formula; symmetry; system; theory; result; observed
W7TaN8; Pm, No. 6; point defect Ti_W (site 1 of 7), site fraction 1/14; r2SCAN; "a-axis length 5.733 Å; unit cell dimension b 2.865 Å; lattice parameter c 9.942 Å; avg. dopant–NN distance (6 neighbors) 2.176 Å; change in cell volume per atom -0.508 %"; -
Si2GeSn; P-6m2, No. 187; point defect Pb_Sn, site fraction 1/8; PBEsol; "a-axis length 4.057 Å; lattice parameter c 13.48 Å; avg. dopant–NN distance (4 neighbors) 2.628 Å; change in cell volume per atom 0.550 %"; -
NaCuAs; P63/mmc; Ti substituting for Na, 1 in 8; r2SCAN; "a-axis length 4.021 Å; lattice parameter c 8.132 Å; avg. dopant–NN distance (12 neighbors) 2.936 Å; change in cell volume per atom -6.898 %"; -
Ti3HfO8; P2/m, No. 10; point defect F_O (site 2 of 4), 6.25% F substitution; PBE; "a-axis length 4.711 Å; unit cell dimension b 3.070 Å; lattice parameter c 9.401 Å; avg. dopant–NN distance (3 neighbors) 2.158 Å; change in cell volume per atom 1.704 %"; -
MnFePtNi; Pmm2; Pb substituting for Pt, 1 in 8; PBE; "a-axis length 2.732 Å; unit cell dimension b 3.628 Å; lattice parameter c 5.422 Å; avg. dopant–NN distance (12 neighbors) 2.776 Å; change in cell volume per atom 1.833 %"; -
rock-salt SrO; Fm-3m; -; PBE; "a-axis length 5.205 Å; ρ 4.880 g/cm3; average nearest-neighbor distance 2.603 Å; smallest interatomic separation 2.603 Å"; a = 5.144 Å (rock-salt), density 4.9 g/cm³
MoWN; R3m, No. 160; -; PBEsol; "a-axis length 2.872 Å; lattice parameter c 14.89 Å; ρ 13.76 g/cm3; average nearest-neighbor distance 2.138 Å; smallest interatomic separation 2.137 Å"; -
low-cristobalite gallium phosphate; -; -; PBEsol; "a-axis length 7.004 Å; unit cell dimension b 7.030 Å; lattice parameter c 6.954 Å; ρ 3.195 g/cm3; average nearest-neighbor distance 1.589 Å; smallest interatomic separation 1.542 Å"; a = 6.988, b = 6.962, c = 6.877 Å (powder, diffraction, on the paper's own axes), density 3.26 g/cm³ (orthorhombic (pseudotetragonal), metastable modification, X-ray density)